{"formula": "tetragonal ordered CdS0.5Se0.5", "sg": "P-4m2", "xc": "DFT-LDA", "remark": "without LO-TO splitting", "highest Γ-point phonon frequency [cm^-1]": 285}
{"formula": "trigonal Au2CrO2", "sg": "P-3m1", "case": "(0001) in-plane biaxial strain of -0.5%", "xc": "r²SCAN", "remark": "without LO-TO splitting", "highest Γ-point phonon frequency [cm^-1]": 579}
{"formula": "tetragonal SnTe3", "sg": "P4/mmm", "xc": "DFT-LDA", "remark": "without LO-TO splitting", "highest Γ-point phonon frequency [cm^-1]": 151}
{"formula": "cubic Li3PSe4", "sg": "P-43m", "xc": "SevenNet-0 (machine-learned potential)", "remark": "without LO-TO splitting", "highest Γ-point phonon frequency [cm^-1]": 394}
{"formula": "orthorhombic Mo2RuNi", "sg": "Pmm2", "xc": "GGA-PBEsol", "remark": "without LO-TO splitting", "highest Γ-point phonon frequency [cm^-1]": 239}
{"formula": "orthorhombic CaLaRhCo", "sg": "Amm2", "xc": "MACE-MPA-0 (machine-learned potential)", "remark": "doubtful: it relaxed to a cell whose proportions differ from the given one's by over 8%; without LO-TO splitting", "highest Γ-point phonon frequency [cm^-1]": 226}
{"formula": "alpha-Ga2O3", "sg": "R-3c", "case": "+4.5% strain along [1-100], no Poisson relaxation", "expt.": "Ga2O3 (corundum, R-3c): highest zone-centre phonon 686.7 cm⁻¹ (film, Raman scattering)", "xc": "r²SCAN", "remark": "without LO-TO splitting", "highest Γ-point phonon frequency [cm^-1]": 664}
{"formula": "rhombohedral Ga5AlP2As4", "sg": "R3", "case": "+3.6% uniaxial deformation along [1-100]", "xc": "HSE", "remark": "without LO-TO splitting", "highest Γ-point phonon frequency [cm^-1]": 407}
{"formula": "monoclinic Na2Li2ZrO4", "sg": "C2/m", "xc": "GGA-PBEsol", "remark": "without LO-TO splitting", "highest Γ-point phonon frequency [cm^-1]": 617}
{"formula": "tetragonal RhAu2Zn3", "sg": "P4/mmm", "xc": "GGA-PBEsol", "remark": "without LO-TO splitting", "highest Γ-point phonon frequency [cm^-1]": 210}
{"formula": "L12 NiAu3", "xc": "DFT-LDA", "remark": "without LO-TO splitting", "highest Γ-point phonon frequency [cm^-1]": 184}
{"formula": "tetragonal ZrNi6Al", "sg": "P4/mmm", "xc": "HISS", "remark": "without LO-TO splitting", "highest Γ-point phonon frequency [cm^-1]": 329}
{"formula": "trigonal Ge3Sn2S5Se5", "sg": "P3m1", "xc": "rVV10", "remark": "without LO-TO splitting", "highest Γ-point phonon frequency [cm^-1]": 333}
{"formula": "tetragonal WPd3", "sg": "I4/mmm", "case": "-1% uniaxial deformation along [110]", "xc": "r²SCAN", "remark": "without LO-TO splitting", "highest Γ-point phonon frequency [cm^-1]": 239}
{"formula": "trigonal YScInN3", "sg": "P3m1", "xc": "r²SCAN", "remark": "without LO-TO splitting", "highest Γ-point phonon frequency [cm^-1]": 604}
{"formula": "monoclinic AgIn2NiBiSb", "sg": "C2", "case": "under an applied pressure of 2 GPa", "xc": "MACE-MPA-0 (machine-learned potential)", "remark": "without LO-TO splitting", "highest Γ-point phonon frequency [cm^-1]": 155}
{"formula": "tetragonal TiGeO4", "sg": "I-4m2", "xc": "r²SCAN", "remark": "without LO-TO splitting", "highest Γ-point phonon frequency [cm^-1]": 762}
{"formula": "L12 ZrIr3", "sg": "Pm-3m", "xc": "PET-OMAD-S (machine-learned potential)", "remark": "without LO-TO splitting", "highest Γ-point phonon frequency [cm^-1]": 209}
{"formula": "rhombohedral BaCaSe2O6", "sg": "R-3", "xc": "SevenNet-0+D3(BJ) (machine-learned potential)", "remark": "without LO-TO splitting", "highest Γ-point phonon frequency [cm^-1]": 781}
{"formula": "orthorhombic La2PdSi3", "sg": "Pmm2", "case": "(001) in-plane biaxial strain of +2%", "xc": "GGA-PBEsol", "remark": "without LO-TO splitting", "highest Γ-point phonon frequency [cm^-1]": 403}
{"formula": "tetragonal Y2GeS", "sg": "I-42d", "xc": "PET-MAD-S 1.6 (machine-learned potential)", "remark": "without LO-TO splitting", "highest Γ-point phonon frequency [cm^-1]": 255}
{"formula": "tetragonal Mg2NbPd3", "sg": "P4/mmm", "case": "(100) in-plane biaxial strain of +1%", "xc": "GGA-PBEsol", "remark": "without LO-TO splitting", "highest Γ-point phonon frequency [cm^-1]": 283}
{"formula": "rutile SnO2", "case": "under an applied pressure of 5 GPa", "expt.": "SnO2 (rutile, P42/mnm) at ambient pressure: highest zone-centre phonon 782 cm⁻¹ (single crystal, B2g)", "xc": "GGA-PBEsol", "remark": "without LO-TO splitting", "highest Γ-point phonon frequency [cm^-1]": 764}
{"formula": "trigonal CsScCdBr6", "sg": "P312", "case": "lattice parameters set to CsScCdCl6 values", "xc": "r²SCAN", "remark": "without LO-TO splitting", "highest Γ-point phonon frequency [cm^-1]": 281}